Task: estimate the AM05 result for a neutral Sr$_{i}$ center in O$_6$PbSrTe [No. 149] (27-atom cell).
Answer: calculated largest energy gap near the Fermi level 1.152 eV and calculated electronic gap between occupied and empty levels 1.152 eV

Q: What does HSE06 give for a neutral Sr-on-Ba antisite in Ba2SrV2O8 [R-3m] (26-atom cell)?
A: The calculated largest energy gap near the Fermi level is 5.279 eV and the calculated electronic gap between occupied and empty levels is 5.279 eV.

Task: estimate the HSE06 result for a Ge$_{O}$ center (next to 1 Zr) in Ruddlesden-Popper Ba$_2$O$_4$Zr (1 in 20).
Answer: calculated largest energy gap near the Fermi level 1.732 eV, calculated electronic gap between occupied and empty levels 0.000 eV, total spin magnetic moment of the cell 2 Bohr magnetons and largest local spin magnetic moment μ$_{spin}$ 0.916 Bohr magnetons

Q: What does r2SCAN give for Cu substituting for Cd (site 1 of 2) in BeCd3Te4 [I-42m] (1 in 15) (remark: doubtful: the moment doesn't fit the electron count, so bands are partly filled on this k-mesh)?
A: The calculated largest energy gap near the Fermi level is 1.543 eV and the calculated electronic gap between occupied and empty levels is 0.000 eV.

Q: What does RS-DDH give for Cs4HClBr2 [P2/m]?
A: The calculated largest energy gap near the Fermi level is 5.911 eV and the calculated electronic gap between occupied and empty levels is 5.911 eV.

Task: estimate the r2SCAN+SOC result for Hg2Zn6SeS7 [Cm] (close pair).
Answer: calculated largest energy gap near the Fermi level 1.430 eV and calculated electronic gap between occupied and empty levels 1.430 eV

Q: What does DSH give for a Se$_{Cl}$ center in ClH$_2$LiO [No. 51] (1 in 8) (remark: doubtful)?
A: The calculated largest energy gap near the Fermi level is 4.058 eV.

Q: What does r2SCAN give for N substituting for O (site 4 of 4) in LaTiP2O8 [C2] (1 in 32)?
A: The calculated largest energy gap near the Fermi level is 2.237 eV and the calculated electronic gap between occupied and empty levels is 0.525 eV.

Task: estimate the HSE06 result for AlGaPSb [No. 115].
Answer: calculated largest energy gap near the Fermi level 1.055 eV and calculated electronic gap between occupied and empty levels 1.055 eV

Task: estimate the PBEsol result for a neutral v$_{Sb}$ center in Ca$_4$SSb$_2$ [No. 122] (28-atom cell).
Answer: calculated largest energy gap near the Fermi level 0.569 eV and calculated electronic gap between occupied and empty levels 0.000 eV

Q: What does HSE06 give for a neutral Rb$_{i}$ center in Rb-Cd-Pb compound Rb$_2$CdPb [No. 63] (32-atom cell)?
A: The calculated largest energy gap near the Fermi level is 0.350 eV and the calculated electronic gap between occupied and empty levels is 0.000 eV.

Q: What does r2SCAN give for a neutral v$_{Se}$ center (next to 1 Cd and 3 Zn) in cadmium mercury zinc selenide (CdHgZn$_6$Se$_8$) [No. 111] (32-atom cell)?
A: The calculated largest energy gap near the Fermi level is 1.425 eV and the calculated electronic gap between occupied and empty levels is 1.425 eV.

Task: estimate the HSE06 result for theta-Al$_2$O$_3$.
Answer: calculated largest energy gap near the Fermi level 6.568 eV and calculated electronic gap between occupied and empty levels 6.568 eV
As measured, it has a band gap of 7.4 eV (θ).

Q: What does HISS give for barium titanium oxide (BaTiO$_3$) [No. 38]?
A: The calculated largest energy gap near the Fermi level is 4.457 eV and the calculated electronic gap between occupied and empty levels is 4.457 eV.
Measurements on BaTiO3 (tetragonal, P4mm) find a band gap of 3.2 eV.

Q: What does HSE06+D3 give for a F$_{O}$ center (1-fold site) in vanadium molybdenum oxide (VMoO$_5$) [No. 85] (5% F)?
A: The calculated largest energy gap near the Fermi level is 2.414 eV, the calculated electronic gap between occupied and empty levels is 2.414 eV, the total spin magnetic moment of the cell is 5 Bohr magnetons and the largest local spin magnetic moment μ$_{spin}$ is 1.816 Bohr magnetons.
Experiment gives undoped VMoO5 (P4/n) an optical gap of 0.9 eV (direct allowed plot, lower of two edges, photoacoustic spectroscopy).

Task: estimate the r2SCAN+rVV10 result for a neutral v$_{Te}$ center (site 1 of 6) in Cd$_6$HgSeTe$_6$ [No. 160] (42-atom cell).
Answer: calculated largest energy gap near the Fermi level 0.511 eV and calculated electronic gap between occupied and empty levels 0.511 eV

Q: What does HSE06 give for zircon-type O$_4$ScV?
A: The calculated largest energy gap near the Fermi level is 4.256 eV and the calculated electronic gap between occupied and empty levels is 4.256 eV.
In experiments on it, the optical gap is 3.49 eV (77 K, lowest band of the luminescence excitation spectrum).

Task: estimate the CAM-B3LYP result for In$_3$N$_2$P [No. 146].
Answer: calculated largest energy gap near the Fermi level 2.823 eV and calculated electronic gap between occupied and empty levels 2.823 eV

Q: What does r2SCAN give for a neutral In$_{Sc}$ center (site 2 of 3) in yttrium scandium indium nitride (YSc$_6$InN$_8$) [No. 123] (32-atom cell) (remark: doubtful)?
A: The calculated largest energy gap near the Fermi level is 0.661 eV.

Task: estimate the TASK result for a Hf$_{V}$ center in high-pressure δ-O$_5$V$_2$ (12.5% Hf).
Answer: calculated largest energy gap near the Fermi level 2.185 eV and calculated electronic gap between occupied and empty levels 0.000 eV
When undoped O5V2 (orthorhombic alpha-O5V2, Pmmn) is measured, the optical gap is 2.47 eV (powder, UV-Vis absorption).

Task: estimate the HISS result for a Cl$_{F}$ center in rubidium zirconium fluoride (Rb$_2$ZrF$_6$) [No. 164] (1 in 18).
Answer: calculated largest energy gap near the Fermi level 8.167 eV and calculated electronic gap between occupied and empty levels 8.167 eV

Task: estimate the HSE06 result for Fe$_6$Nb$_6$O$_{23}$S [No. 1] (remark: not the ground state).
Answer: calculated largest energy gap near the Fermi level 1.698 eV, calculated electronic gap between occupied and empty levels 1.698 eV and largest local spin magnetic moment μ$_{spin}$ 4.129 Bohr magnetons

Q: What does r2SCAN give for a neutral v$_{S}$ center (site 2 of 2) in Pb$_8$S$_4$Se$_3$Te [No. 2] (32-atom cell)?
A: The calculated largest energy gap near the Fermi level is 0.359 eV and the calculated electronic gap between occupied and empty levels is 0.359 eV.

Q: What does PBEsol give for a neutral Li$_{i}$ center in scandium indium gallium nitride (Sc$_2$InGaN$_4$) [No. 47] (32-atom cell)?
A: The calculated largest energy gap near the Fermi level is 0.327 eV and the calculated electronic gap between occupied and empty levels is 0.000 eV.

Q: What does HSE06 give for a Si$_{O}$ center (site 5 of 5) in GeO$_5$Y$_2$ [No. 15] (1 in 20)?
A: The calculated largest energy gap near the Fermi level is 2.075 eV and the calculated electronic gap between occupied and empty levels is 1.963 eV.

Q: What does optPBE-vdW give for a Br$_{S}$ center (site 1 of 2) in PbSSeSn [No. 8] (1 in 9)?
A: The calculated largest energy gap near the Fermi level is 0.323 eV and the calculated electronic gap between occupied and empty levels is 0.000 eV.

Task: estimate the r2SCANh result for Ni2SiO4 [Fd-3m].
Answer: calculated largest energy gap near the Fermi level 4.045 eV, calculated electronic gap between occupied and empty levels 4.045 eV and largest local spin magnetic moment μ$_{spin}$ 1.726 Bohr magnetons
Experiment gives Ni2SiO4 (Pnma) an ordered moment of 2.08 μB (for Ni, 2 K, neutron powder diffraction).

Task: estimate the PBEsol+D3(BJ) result for a neutral O interstitial in LaHBr2 [P63/mmc] (32-atom cell).
Answer: calculated largest energy gap near the Fermi level 3.520 eV and calculated electronic gap between occupied and empty levels 3.520 eV

Q: What does r2SCAN give for In substituting for Ga in GaAl2As2Sb [Imm2] (1 in 9)?
A: The calculated largest energy gap near the Fermi level is 1.306 eV and the calculated electronic gap between occupied and empty levels is 1.306 eV.

Task: estimate the LDA result for Fr2HCl [R-3m].
Answer: calculated largest energy gap near the Fermi level 2.383 eV and calculated electronic gap between occupied and empty levels 2.383 eV

Q: What does PBEsol give for a Zn$_{Al}$ center in lead aluminum tantalum oxide (Pb$_2$AlTaO$_6$) [No. 148] (1 in 4)?
A: The calculated largest energy gap near the Fermi level is 2.714 eV and the calculated electronic gap between occupied and empty levels is 0.000 eV.

Task: estimate the B3PW91 result for CoPtF6 [R-3].
Answer: calculated largest energy gap near the Fermi level 3.396 eV, calculated electronic gap between occupied and empty levels 3.396 eV and largest local spin magnetic moment μ$_{spin}$ 2.757 Bohr magnetons